Calculated properties

rhombohedral GeSe (space group R3m, No. 160) by DFT-LDA → calculated band gap 0.41 eV [measured: GeSe (Pnma): band gap = 1.2 eV (optical)]
ordered Cd₀.₆Zn₀.₄S₀.₆Se₀.₄ (space group R3m, No. 160) by PET-MAD-S 1.6+D3(BJ) (machine-learned potential) → formation energy -0.84 eV atom⁻¹
ordered Si₀.₅Ge₀.₅O₂ (space group I4₁md, No. 109), (110) surface plane, 4.3 Å film by DFT (PBE) → electron affinity χ 5.68 eV
HfNBr, ultrathin sheet by DFT (PBEsol) → electron affinity χ 4.22 eV